DFT results

1. Na2Ag3Cl5 (C2/m), (010) surface, 5.9 Å film: HSEsol electron affinity (EA) 2.90 eV
2. BiSbTe3 (C2/m), sheet, 2 layers: PBE+D3(BJ) calculated band gap E$_{g}$ 0.46 eV
3. elemental lithium (Li) (Fm$\bar{3}$m, #225), (001) facet, film 19.4 angstroms in thickness: revPBE near-Fermi-level density of states (DOS, window half-width ≈ 0.2 eV) 0.491 states/eV per atom
4. GeHg$_{2}$O$_{4}$ (Fddd, #70), 2D sheet, 1-layer: PBE+D3(BJ) electron affinity (EA) 4.23 eV
5. ordered Al$_{1.5}$Ga$_{0.5}$O$_{3}$ (R3, #146), Sc-for-Al substitution ($\mathrm{Sc_{Al}}$) (site 3 of 3), 1-in-12 replacement: LDA calculated largest gap near E$_{F}$ 4.564 eV, calculated ε(lowest unoccupied) − ε(highest occupied) 4.564 eV [expt.: Al1.5Ga0.5O3 (alloy, R-3c): band gap 7.88 eV (film, XPS energy-loss onset)]
6. ordered AsSbSe$_{0.5}$Te$_{2.5}$ (Pm, #6), 2D sheet, N = 2 layers: PBE+D3(BJ) (remark: doubtful) E$_{vac}$ − E$_{VBM}$ 4.47 eV
7. Ga2AlP2As (P3m1), neutral As vacancy, 24-atom cell, from the pure elements: GGA-PBEsol formation energy 2.99 eV
8. CoNiSi$_{4}$ (P4/mmm, #123), neutral H in an interstitial position ($\mathrm{H_{i}}$), periodic cell with 24 atoms: GGA-PBEsol near-Fermi-level density of states (DOS, window half-width ≈ 0.4 eV) 0.161 states/eV per atom
9. GeHgSb$_{2}$ (R3m, #160): MACE-MPA-0 (machine-learned potential) mean atomic volume 33.4 Å3/atom
10. InGa2AsSb2 (P3m1): r²SCAN a-axis length 4.331 Å, lattice constant c 10.67 Å
11. B$_{3}$N$_{2}$P (P3m1, #156), neutral vacancy on the P sublattice ($\mathrm{V_{P}}$), periodic cell with 24 atoms: GFN1-xTB (tight binding) near-Fermi-level density of states (DOS, window half-width ≈ 0.4 eV) 0.185 states/eV per atom
12. cadmium metaarsenate (CdAs$_{2}$O$_{6}$) (P$\bar{3}$1m, #162), (11$\bar{2}$0) facet, film 9.8 angstroms in thickness: HSE06@PBE calculated minimum direct band gap 3.045 eV